DFT results

crystal	symmetry	system	method	remark	result	measured
ZnSc$_3$GaAl$_2$O$_{10}$	No. 14	-	r2SCAN	-	K$_0$ 185 GPa	-
Mg$_2$InSbO$_6$	No. 146	-	HSE06	-	theoretical bandgap 4.44 eV	-
Y$_2$Pd	No. 62	-	PBEsol	-	enthalpy of formation -0.62 eV per atom	-
WSb$_6$O$_{12}$	No. 148	-	r2SCAN	-	cell volume per atom 20.4 Å³ per atom	-
Mg$_3$HfPd$_4$Cd$_2$	No. 12	-	PBEsol	-	total magnetic moment per atom 0.00 μB per atom	-
Na$_7$EuBe$_8$SiO$_4$(AsO$_4$)$_7$	No. 5	-	PBE0	-	theoretical bandgap 3.08 eV	-
Rb$_3$LiMg$_4$Te$_4$Br$_4$	No. 215	-	r²SCAN+rVV10	-	enthalpy of formation -1.42 eV per atom	-
MoRuB$_8$	No. 51	-	r2SCAN	-	theoretical bandgap 0.00 eV	-
Hf$_2$TiGe$_2$	No. 127	-	r2SCAN	-	K$_0$ 141 GPa	-
Zn2Hf4N3	P-3m1	(0001) surface, slab: large	RPBE	-	OH adsorption energy using the revised PBE functional of Hammer, Hansen and Nørskov -0.38 eV	-
YSnI5	C2/m	-	r2SCAN	-	G 4 GPa; Young's modulus of elasticity 10 GPa	-
Ba24IrO(BO2)(BO3)7P7	Cm	(20-1) surface	r2SCAN	may be polar	surface energy σ 0.61 J m-2	-
CoGa(BO$_3$)$_2$	No. 148	-	r2SCAN	-	cell volume per atom 8.2 Å³ per atom	-
Cu$_5$Al	No. 189	-	r2SCAN	-	enthalpy of formation -0.14 eV per atom	-
zinc blende HgS(110)	-	-	r2SCAN	on (110), next to Hg and S	kinetic barrier to dissociative adsorption of H$_2$ gas with the r2SCAN meta-GGA 0.89 eV; H$_2$ dissociation TS energy (r2SCAN) 0.89 eV; r2SCAN dissociative adsorption energy of H$_2$ (adjacent fragments) 0.20 eV	-
CsSr$_3$Pd$_8$Ge$_2$As$_6$	No. 123	-	PBEsol	-	G 27 GPa; Young's modulus of elasticity 71 GPa	-
Ba3Ni17Ga10	P-3m1	-	r2SCAN	-	enthalpy of formation -0.31 eV per atom	-
Zr4Ti2SnTcSe16	C2/m	-	r²SCAN+rVV10	-	enthalpy of formation -1.17 eV per atom	-
KLa$_2$ThSb$_2$Te$_2$	No. 166	-	r²SCAN+rVV10	-	crystallographic density D$_x$ 6.11 g/cc; decomposition energy (negative if stable) 13 meV atom⁻¹; cohesive energy E$_c$ 4.81 eV per atom; total DOS at the Fermi energy 0.25 per eV per atom	-
Zn$_2$InGaO$_5$	No. 194	-	r2SCAN	-	theoretical bandgap 1.82 eV	band gap 3.16 eV (powder, diffuse reflectance)
Pd$_6$Ge$_2$Bi	No. 190	-	r²SCAN+rVV10	-	crystallographic density D$_x$ 11.39 g/cc; decomposition energy (negative if stable) 38 meV atom⁻¹; cohesive energy E$_c$ 4.56 eV per atom; total DOS at the Fermi energy 0.17 per eV per atom	-
La$_2$Cu$_2$Te	No. 166	-	r2SCAN	-	crystallographic density D$_x$ 6.70 g/cc; decomposition energy (negative if stable) 30 meV atom⁻¹; cohesive energy E$_c$ 4.41 eV per atom; total DOS at the Fermi energy 0.85 per eV per atom	-
NaCl-type MgSe	-	-	a hybrid's calculation of manganese's light (HSE06 ΔSCF on r²SCAN+U's structure, scaled to measurement)	-	Mn²⁺ emission energy 1.93 eV	-
monoclinic WO$_3$	No. 14	-	r2SCAN	-	ion-clamped dielectric constant (r²SCAN) 5.32	electronic permittivity 5 (300 K)
KNbN$_2$	No. 92	$\mathrm{He_{i}}$ center	r2SCAN	-	E$_{bind}$ (single He interstitial) -0.51 eV; relaxation volume of one He interstitial 1.4 Å^3; change in total cell magnetisation on addition of one helium atom 0.00 μ_B	-
thortveitite-type Mg2As2O7	C2/m	-	HSE06	-	theoretical E$_g$ (direct) 5.52 eV; theoretical band-gap energy (incl. SOC) 5.52 eV	-
Zr$_2$Sn$_2$SbTe	No. 129	-	r²SCAN+rVV10	-	enthalpy of formation -0.71 eV per atom	-
BaThSbS	No. 129	-	r²SCAN+rVV10	-	crystallographic density D$_x$ 6.76 g/cc; decomposition energy (negative if stable) 18 meV atom⁻¹; cohesive energy E$_c$ 5.36 eV per atom; total DOS at the Fermi energy 0.45 per eV per atom	-
YPa3N4	P4/nmm	-	PBEsol	-	theoretical bandgap 0.00 eV	-
BeAl$_2$SiAs$_4$	No. 82	-	r2SCAN	-	cell volume per atom 20.8 Å³ per atom	-
InTi$_3$S$_6$	No. 12	-	r²SCAN+rVV10	-	K$_0$ 35 GPa	-
BaCu$_2$SnS$_4$	No. 152	-	DD-r²SCANH with spin-orbit coupling	-	bandgap difference (lowest direct − fundamental, DD-r2SCANH) 0.01 eV	-